DFT results

| crystal | symmetry | theory | volume [Å^3/atom] | experiment |
|---|---|---|---|---|
| Hf₂ZrS₄Te₂ | No. 12 | r2SCAN+D3(BJ) | 26.2 | - |
| Mg₂GeO₄ | No. 122 | DFT-LDA | 10.8 | Mg2GeO4 (Fd-3m): volume 10.01 Å³/atom (diffraction) |
| rock-salt SrS | No. 225 | r2SCAN+D3(BJ) | 27.2 | volume 27.14 Å³/atom (diffraction) |
| AlSb | R-3m | r2SCAN+D4 | 23.4 | AlSb (F-43m): volume 28.86 Å³/atom (diffraction) |
| InGaN2 | P-4m2 | SevenNet-l3i5 (machine-learned potential) | 13.8 | - |
| lithium magnesium osmium oxide (LiMgOs₂O₆) | No. 155 | MACE-MPA-0 (machine-learned potential) | 10.4 | - |
| calcium magnesium oxide (CaMg₃O₄) | No. 221 | GGA-PBEsol | 10.6 | - |
| In₂AsO₅ | No. 2 | DFT-LDA | 12.9 | - |
| Y₂ScAl₂In₃N₈ | No. 35 | r²SCAN | 12.1 | - |
| manganese niobium phosphide (MnNbP₂) | No. 164 | GGA-PBE | 14.4 | - |
| Co-Cu compound CoCu₂ | No. 139 | GGA-PBEsol | 11.0 | - |
| sodium copper mercury iodide (NaCuHgI₄) | No. 16 | GGA-PBE | 41.5 | - |
| ordered Ge₀.₂₅Si₀.₇₅O₂ | No. 10 | optB86b-vdW | 8.3 | - |
| Janus SnSSe | P3m1 | PET-OMat-S+D3(BJ) (machine-learned potential) | 24.2 | - |
| tin sulfide (SnS) | No. 62 | GGA-PBEsol | 23.5 | volume 24.54 Å³/atom (diffraction) |
| SrCaCd4Sb4 | P-3m1 | PET-MAD-S 1.6 (machine-learned potential) | 29.8 | - |
| gallium niobium nitride (Ga₃Nb₃N₈) | No. 174 | SevenNet-l3i5 (machine-learned potential) | 15.0 | - |
| Ga3P2As | Imm2 | PET-OMAD-S (machine-learned potential) | 20.9 | - |
| L12 AuCu₃ | No. 221 | SevenNet-l3i5 (machine-learned potential) | 13.4 | volume 13.08 Å³/atom (diffraction) |
| strontium lead titanium oxide (SrPbTi₂O₆) | No. 121 | GGA-PBEsol | 11.9 | - |
| HfTiSi2 | Pmc21 | SevenNet-0 (machine-learned potential) | 16.2 | - |
| chalcopyrite AgAlS₂ | - | GGA-PBE | 21.6 | volume 20.80 Å³/atom (diffraction) |
| NaCl-type CaTe | - | PET-MAD-S 1.6 (machine-learned potential) | 32.5 | volume 31.93 Å³/atom (diffraction) |
| LuOCl | No. 129 | GGA-PBE | 19.3 | - |
| PdPt3Ge2Si2 | Pm | GGA-PBE | 16.1 | - |
| ZrSSe | P3m1 | r2SCAN+D3(BJ) | 24.1 | - |
| lithium zirconium titanium oxide (Li₄ZrTiO₆) | No. 5 | rigid-ion Morse (force field) | 9.5 | - |
| RbSrCO₃F | No. 187 | r2SCAN+D3(BJ) | 16.4 | volume 16.65 Å³/atom (293 K, diffraction) |
| MgHgSeTe | No. 8 | GGA-PBE | 31.9 | - |
| CaFe₂PAs | No. 107 | PET-OMat-S (machine-learned potential) | 15.5 | - |
| Fe-Pt-Ni compound FePtNi₂ | No. 47 | PET-OMat-S (machine-learned potential) | 12.4 | - |
| BiSb₃STe₅ | No. 8 | revPBE+D3(BJ) | 29.6 | - |